{"compound": "monoclinic C7H8N4S", "space_group": "P21", "system": "biaxial ε∥ = -2%, (001) plane", "method": "rVV10", "remark": "doubtful: the cell isn't fully relaxed", "V/N [A^3/atom]": 9.7, "experimental value": "unstrained C7H8N4S (P21): volume = 10.49 Å³/atom (296 K, diffraction)"}
{"compound": "rhombohedral Ni2SSe2", "space_group": "R-3m", "method": "r2SCAN+rVV10", "V/N [A^3/atom]": 16.0}
{"compound": "ZrCoGe", "space_group": "Pnma", "method": "PBEsol", "V/N [A^3/atom]": 15.0}
{"compound": "Gd2Rh3Al", "space_group": "R-3m", "system": "at 2.5 GPa", "method": "PBEsol", "V/N [A^3/atom]": 17.2}